With PBEsol, we obtain for sodalite-type tetracalcium trialuminate a calculated VBM–CBM gap of 3.96 eV. With PBEsol, we obtain for Al_As^× in monoclinic InAlPAs in No. 9 (32-atom cell) an average nearest-neighbor outward relaxation at the defect site of 0.064 Å and a largest atomic shift in the host crystal of 0.168 Å. With PBEsol, we obtain for the (010) surface of GeSiO4 in P21/c (6.6 Å film) a calculated minimum direct band gap of 2.834 eV. Experimentally, undoped Si3N4 (amorphous) has a band gap of 5.0 eV (298 K). Calculations on C substituting for N (site 1 of 2) in β-Si3N4 in P63/m (1 in 16) with PBE0 (remark: doubtful) yield a calculated width of the largest electronic gap close to E_F of 2.690 eV and a total spin moment per cell of 1 μ_B. With MACE-MPA-0 (machine-learned potential), we obtain for P_Ge (site 6 of 7) in trigonal ordered Ge0.875Sn0.125 in No. 156 (1 in 28) a substitution energy E_sub of 0.17 eV. Calculations on monoclinic ordered Sn0.25Si0.75O2 in No. 3 with PBE+D3 yield a harmonic mean of the directional hole effective masses of 1.318 m₀. Calculations on a sheet of SnSSe in P3m1 (1 layer) with PBE+D3 yield a cleavage energy E_cl of 0.29 J/m². With PET-OMat-S (machine-learned potential), we obtain for Te_S^× in tetragonal ordered PbS0.8Te0.2 in No. 87 (30-atom cell, from the pure elements) a ΔE_f of 0.42 eV. With PBE+D3(BJ), we obtain for a sheet of MoSeTe in R3m (3 layers) (remark: doubtful: the gap is so narrow that the bands may be crossed or inverted) a calculated VBM–CBM gap of 0.12 eV. Calculations on a thin film exposing the (11-20) face of vanadium nitride (VN) (about 8 Å thick, with W for the outermost V) with PBE (remark: doubtful) yield a mean density of states in a window of roughly ±0.2 eV centred on E_F of 0.443 states/eV per atom. With rev-vdW-DF2, we obtain for an ultrathin sheet of rhombohedral GeSb2Se4 in No. 160 (1 layer) (remark: doubtful) an E_vac − E_VBM of 5.05 eV. With MACE-MPA-0 (machine-learned potential), we obtain for orthorhombic Sr4HfZrTi2O12 in No. 25 an average volume per atom of 13.6 Å³ per atom. With r2SCAN+D3(BJ), we obtain for tetragonal tin monophosphide a calculated VBM–CBM gap of 0.00 eV. Calculations on the tetragonal TaRe2 (110) surface in No. 139 (8.9 Å film) with PBE yield a calculated VBM–CBM gap of 0.00 eV. With PBEsol, we obtain for orthorhombic ordered Mg0.5Zn0.5O in No. 65 an average volume per atom of 12.4 Å³ per atom. As measured, bulk SnS (orthorhombic, Pnma) has a band gap of 1.07 eV (ceramic). With PBE0@PBE, we obtain for a (010)-oriented surface of orthorhombic tin monosulfide (SnS) in No. 62 (8.0 Å film) a calculated VBM–CBM gap of 2.30 eV. Calculations on the cubic LiPd2Sn (110) surface in No. 225 (9.0 Å film) with PBE (remark: doubtful) yield a mean density of states in a window of roughly ±0.2 eV centred on E_F of 0.341 states/eV per atom. Calculations on Sb_Pb in A15 Nb3Pb (1 in 8) with PBEsol yield a mean density of states in a window of roughly ±0.4 eV centred on E_F of 1.117 states/eV per atom. With r2SCAN, we obtain for the (110) surface of chalcopyrite MgSnAs2 in I-42d (10.8 Å film) an average nearest-neighbor distance ⟨d_NN⟩ of 2.585 Å, an extent of the slab's atomic coordinates along the surface normal of 9.358 Å and a shortest interatomic contact of 2.491 Å. Calculations on InGa2Al3P6 in Cm with GFN1-xTB (tight binding) yield a modulus of rigidity (Hill average) of 35.69 GPa, an E_Hill of 91.61 GPa, a maximum phonon frequency at Γ (simulation cell) of 383.9 cm⁻¹ and a GaAlP2–InAlP2 mixing energy (R3m endmembers as reference) of -38.85 meV per atom. Calculations on monoclinic MgZn2Cd3O6 in No. 8 with SevenNet-0 (machine-learned potential) yield a transverse elastic wave velocity in the polycrystal of 2.244 km/s and a Debye temperature (elastic) of 309.0 K. Calculations on BaSrAlGa7 in Cm with PBE yield a crystal density of 5.430 g cm⁻³, an average nearest-neighbor distance ⟨d_NN⟩ of 2.795 Å, a lattice parameter along the a axis of 11.88 Å, a b-axis length of 4.541 Å, a unit-cell edge length c of 9.072 Å and a β (conventional cell) of 112.3 deg. With LDA, we obtain for S substituting for Cl (2-fold site) in HfCl4 in P-1 (1 in 24) a total spin moment per cell of 1 μ_B and a maximum site-projected spin moment of 0.699 μ_B. Experimentally, Zr (α (hcp), P63/mmc) has a mean surface energy of 1.9 J/m². With r2SCAN, we obtain for the (111) surface of Zr in Fm-3m (12.9 Å film) a γ_surf of 1.61 J/m².